HSE12 gives HfNbSiN [R3m] a computed E$_{gap}$ of 0.00 eV.
HSE03 gives YRb$_3$I$_6$ [R$\bar{3}$, No. 148] a computed E$_{gap}$ of 4.41 eV.
r2SCAN+D3(BJ) predicts that Ga$_5$N$_2$As$_3$ [R3m, No. 160] has a computed E$_{gap}$ of 0.00 eV.
DFT-HSE06 gives ordered HgS$_{0.8}$Se$_{0.2}$ [I4/mmm, No. 139] (same cell size and shape as Pb$_5$S$_4$Se) a computed E$_{gap}$ of 0.00 eV.
DFT-r2SCAN gives Sr$_3$S$_2$Te [P$\bar{3}$m1, No. 164] a computed E$_{gap}$ of 1.97 eV.
DFT (LDA) predicts that Ni$_4$PdSc [F$\bar{4}$3m, No. 216] (-3% [110] uniaxial strain) has a computed E$_{gap}$ of 0.00 eV.
r2SCAN+D4+SOC gives AlCuMg$_2$Se$_4$ [I$\bar{4}$2m, No. 121] ((100) biaxial strain, ε = +1.5%) a computed E$_{gap}$ of 1.93 eV.
PBEsol0 gives Ta$_2$AlLuO$_8$ [Cmmm, No. 65] (same cell size and shape as ScAlTa$_2$O$_8$) a computed E$_{gap}$ of 4.81 eV.
PBEsol+DMFT gives MoTi$_2$Zr [P4/mmm, No. 123] a computed E$_{gap}$ of 0.00 eV.
DFT-r2SCAN predicts that CrY$_2$N [R$\bar{3}$m, No. 166] ((0001) biaxial strain, ε = -1.5%) has a computed E$_{gap}$ of 0.00 eV.
DFT-r2SCAN predicts that GaHgBr$_4$ [P$\bar{1}$, No. 2] (at p = 1.5 GPa) has a computed E$_{gap}$ of 2.75 eV.
r2SCAN-L predicts that ordered Sr$_{0.5}$Ca$_{0.5}$O [P4/mmm, No. 123] (at p = 6 GPa) has a computed E$_{gap}$ of 3.47 eV.
DFT-HSE06 gives WSe$_2$O [P4/mmm, No. 123] a computed E$_{gap}$ of 0.00 eV.
HISS+SOC gives Mg2NiAl3 [P63/mmc] a computed E$_{gap}$ of 0.00 eV.
rev-vdW-DF2 gives indium monotelluride [R3m, No. 160] ((0001) biaxial strain, ε = -1.5%) a computed E$_{gap}$ of 0.33 eV. In the lab, unstrained InTe (tetragonal TlSe-type, I4/mcm) shows a band gap of 0.4 eV (77 K, scanning tunnelling spectroscopy).
revM06 gives GaAl2P3 [Imm2] a computed E$_{gap}$ of 3.48 eV.
HISS gives Ni$_2$TaSi$_2$ [I4/mmm, No. 139] a computed E$_{gap}$ of 0.00 eV.
DFT-HSE06 gives CuNi$_2$Nb [P4/mmm, No. 123] a computed E$_{gap}$ of 0.00 eV.
WC gives BaCuSn3 [I4mm] (+1% biaxial strain in the (100) plane) a computed E$_{gap}$ of 0.00 eV.
r2SCAN0 gives W$_2$YNaO$_8$ [I$\bar{4}$, No. 82] (same cell size and shape as NaBiW$_2$O$_8$) a computed E$_{gap}$ of 6.61 eV.
DFT-HSE06 gives Sr2PdCu [R3m] a computed E$_{gap}$ of 0.00 eV.
DFT-r2SCAN gives Al$_2$BP$_3$ [P3m1, No. 156] (at p = 3 GPa) a computed E$_{gap}$ of 1.25 eV.
PBEsol+SOC predicts that osmium disilicide [Fm$\bar{3}$m, No. 225] (same cell size and shape as FeSi$_2$) has a computed E$_{gap}$ of 0.00 eV. When unstrained OsSi2 (orthorhombic, Cmce) is measured, the band gap is 1.4 eV.
HSEsol predicts that Co$_2$LuGe$_2$ [I4/mmm, No. 139] has a computed E$_{gap}$ of 0.00 eV.